DFT results

We ran DFT (PBE) on face-centered cubic Co and found that its elastic tensor component C12 is 171.1 GPa, its elastic tensor component C44 is 143.1 GPa, its largest local magnetic moment (spin contribution) is 1.680 μ_B, its Poisson's ratio (Hill) is 0.293, its longitudinal sound velocity vl (polycrystalline) is 6.207 km/s and its vt (polycrystal) is 3.357 km/s. Experiment gives Co (Fm-3m) a C12 of 160 GPa (298 K), a C44 of 92 GPa (298 K) and a Poisson's ratio of 0.337 (β (fcc), 298 K). Experiment gives Co (P63/mmc) a longitudinal speed of sound of 5.732 km/s and a transverse speed of sound of 3.1 km/s (293 K). Experiment gives Co (cubic close-packed (fcc), nanocrystalline, Fm-3m) an ordered moment of 1.8 μB (film, 21.6 nm, for Co, 300 K, SQUID magnetometry).

When Ni [Fm-3m] is calculated with DFT-LDA, the elastic tensor component C12 is 208.2 GPa, the elastic tensor component C44 is 153.0 GPa and the largest local magnetic moment (spin contribution) is 0.578 μ_B. In experiments on it, the C12 is 154.9 GPa (fcc, 298 K), the C44 is 130.9 GPa (single crystal, 4 K, 10 MHz pulse-echo) and the ordered moment is 0.6 μB (for Ni, reduced to saturation at 0 K).